{"formula": "CaRh2B2", "sg": "Fddd", "xc": "r²SCAN", "cell parameter a [Å]": 5.926, "cell length b [Å]": 9.225, "c-axis lattice parameter [Å]": 10.51, "volumetric mass density [g cm⁻³]": 6.186, "mean distance to the closest neighbouring atom [Å]": 2.244, "experiment": "a = 5.832, b = 9.24, c = 10.606 Å (diffraction, on the paper's own axes)"}
{"formula": "alpha-gallium oxide", "sg": "R3̄c", "xc": "PBEsol", "cell parameter a [Å]": 5.000, "c-axis lattice parameter [Å]": 13.45, "volumetric mass density [g cm⁻³]": 6.413, "mean distance to the closest neighbouring atom [Å]": 1.931, "mean interatomic distance between gallium and its 6 nearest neighbouring atoms [Å]": 2.004, "experiment": "a = 4.982, c = 13.439 Å (corundum), density 6.44 g/cm³ (alpha)"}
{"formula": "MgCdZnO3", "sg": "P3m1", "xc": "r²SCAN", "cell parameter a [Å]": 3.317, "c-axis lattice parameter [Å]": 8.348, "volumetric mass density [g cm⁻³]": 5.220, "mean distance to the closest neighbouring atom [Å]": 1.997, "shortest O–X distance (X in the first shell) [Å]": 1.940, "maximum distance from O to its first-shell neighbors [Å]": 2.203}
{"formula": "Pt₃RhCu₂Al₆", "sg": "I4mm", "case": "+2% isotropic strain within the (001) plane", "xc": "r²SCAN", "cell parameter a [Å]": 4.421, "c-axis lattice parameter [Å]": 17.19, "volumetric mass density [g cm⁻³]": 9.655, "mean distance to the closest neighbouring atom [Å]": 2.614, "shortest Rh–X distance (X in the first shell) [Å]": 2.619, "maximum distance from Rh to its first-shell neighbors [Å]": 3.126}